DFT (r2SCAN) predicts that BaZnSiGe2 in I4mm has a crystal density of 5.733 g/cm^3, a mean distance to the closest neighbouring atom of 2.744 Å, a cell length a of 4.684 Å, a cell parameter along the c axis of 9.930 Å and a mean bond length between the Zn site and its 5 nearest neighbours of 2.631 Å.

DFT (LDA) gives CaSn4 in I4/mmm a D(E) averaged from about 0.2 eV below to about 0.2 eV above EF of 0.606 states/eV per atom.

DFT (r2SCAN) predicts that triclinic K3ZnF6 in P-1 (+3% equibiaxial strain in (001), other strain components zero) (remark: without LO-TO splitting) has an ω_max(Γ) of 432 cm^-1.

DFT (r2SCAN) predicts that trigonal HfTa5C6 in P-3m1 has a D(E) averaged from about 0.4 eV below to about 0.4 eV above EF of 0.281 states/eV per atom.

hybrid DFT (HSE06) predicts that rhombohedral KRb2TlCl6 in R-3 has a bulk modulus of 15 GPa.

PET-OMat-S (machine-learned potential) predicts that orthorhombic Nd2PtCu in Amm2 has a wavenumber of the lowest-lying optical phonon at the Brillouin zone centre (negative if imaginary) of 83.92 cm^-1.

hybrid DFT (HSE06) predicts that orthorhombic BeCd4Se3Te2 in Imm2 (P = 3 GPa) has a V/N of 27.2 Å³/atom.

DFT (r2SCAN) gives monoclinic LiK2Rb2F5 in C2/m (remark: without LO-TO splitting) an ω_max(Γ) of 381 cm^-1.

rVV10 gives rhombohedral SnSTe in R-3m (lattice fixed to that of TiSTe) a D(E) averaged from about 0.2 eV below to about 0.2 eV above EF of 0.404 states/eV per atom.

DFT (r2SCAN) predicts that monoclinic Sr4Br3Cl5 in Pm ([100], [010] shear strain component = +3.6%) (remark: without LO-TO splitting) has an ω_max(Γ) of 203 cm^-1.

DFT (r2SCAN) predicts that Lu2Ir3Ga in R-3m has a basal-plane ρe-ph at room temperature of 53.87 uOhm cm, a phonon-induced electrical resistivity in the c direction at room temperature of 19.14 uOhm cm, an electron-phonon mass enhancement parameter λ of 0.502 and an electron mean free path (EMFP) at room temperature of 4.471 nm.

SCAN+rVV10 predicts that orthorhombic Pt6ZnGa in Cmmm has a V/N of 14.4 Å³/atom.

SOGGA gives LiZn2GaS4 in I-42m (at 10 GPa) an average electronic part of the relative permittivity of 5.695, a directionally averaged long-wavelength refractive index of 2.386 and a birefringence (ne − no) of 0.021.

DFT (r2SCAN) predicts that rhombohedral In2Ga2PAs3 in R3m ((10-10) in-plane biaxial strain of +2%) has a V/N of 25.6 Å³/atom.

hybrid DFT (HSE06) gives cubic Ba3InO in Pm-3m (+3% equibiaxial strain in (001), other strain components zero) a D(E) averaged from about 0.2 eV below to about 0.2 eV above EF of 0.902 states/eV per atom.

DFT-PBEsol predicts that monoclinic BaCuBSe3 in C2/m (P = 2 GPa) has a V/N of 22.1 Å³/atom.

DFT-PBEsol predicts that tetragonal LaRh2In2B in P4/mmm has a V/N of 18.5 Å³/atom.

GFN1-xTB (tight binding) predicts that PbGe7 in R3 has a wavenumber of the lowest-lying optical phonon at the Brillouin zone centre (negative if imaginary) of 35.42 cm^-1.

PET-OMat-S (machine-learned potential) gives SrHgCu2As2 in P-3m1 an elastic modulus C11 of 118.0 GPa, an elastic modulus C12 of 62.05 GPa, an elastic modulus C13 of 44.72 GPa, an elastic modulus C33 of 57.21 GPa and an elastic modulus C44 of -24.27 GPa.

PET-OMAD-S (machine-learned potential) gives Zn5SeTe4 in I-4 a wavenumber of the lowest-lying optical phonon at the Brillouin zone centre (negative if imaginary) of 61.87 cm^-1, a κl,avg (300 K) of 11.25 W m⁻¹ K⁻¹, a lattice thermal conductivity κ⊥ (normal to c) at room temperature of 11.44 W m⁻¹ K⁻¹, a lattice thermal conductivity κL along c at room temperature of 10.86 W m⁻¹ K⁻¹ and a Tr(κL)/3 at room temperature with zero isotopic mass variance of 11.52 W m⁻¹ K⁻¹.

DFT (LDA) predicts that tetragonal Pb2NiN2 in I4/mmm (lattice fixed to that of Ca2NiN2) has a D(E) averaged from about 0.4 eV below to about 0.4 eV above EF of 0.766 states/eV per atom.

DFT (r2SCAN) predicts that MoPt2-type VPt2 in Immm has a V/N of 14.4 Å³/atom. Measurements on it find a volume of 14.39 Å³/atom (diffraction).

r2SCAN+rVV10+SOC predicts that cubic HfNb3P4 in Pm-3m has a V/N of 16.5 Å³/atom.

DFT-PBEsol gives trigonal Pt3Cd2Cu in P-3m1 a bulk modulus of 184 GPa.

MACE-MPA-0 (machine-learned potential) gives monoclinic Sn3PbGe8 in Cm a V/N of 27.4 Å³/atom.

HISS predicts that anti-CdI2-type dititanium monoxide (-2% [1-100] uniaxial strain) has a V/N of 11.7 Å³/atom.

DFT-PBEsol gives hexagonal TiCoSi in P-62m (+1.2% [11-20] uniaxial strain) a calculated band gap Eg of 0.00 eV.

DFT-PBEsol gives tetragonal Na2CuNbS4 in I-42m a V/N of 23.5 Å³/atom.

TPSS predicts that cubic TaIrSi in F-43m ((001) in-plane biaxial strain of -0.75%) has a strain energy Es of 1.566 meV atom⁻¹ and a mean biaxial stress (tension positive) of -2.014 GPa.

PET-OMAD-S (machine-learned potential) predicts that rhombohedral CdAl4N4Te in R3m has a Voigt–Reuss–Hill shear modulus of 23.65 GPa, a VRH-averaged elastic modulus E of 65.01 GPa, an elastic modulus C11 of 252.6 GPa, an elastic modulus C12 of 111.6 GPa, an elastic modulus C13 of 12.84 GPa and an elastic modulus C33 of 109.1 GPa.

rSCAN gives elemental silicon-III (P = 2 GPa) a V/N of 18.0 Å³/atom. Measurements on Si (Ia-3) at ambient pressure find a volume of 18.26 Å³/atom (diffraction).

hybrid DFT (HSE06) predicts that tetragonal Sc2ZnGeN4 in I-4 (+2.4% equibiaxial strain in (110), other strain components zero) has a calculated band gap Eg of 3.89 eV.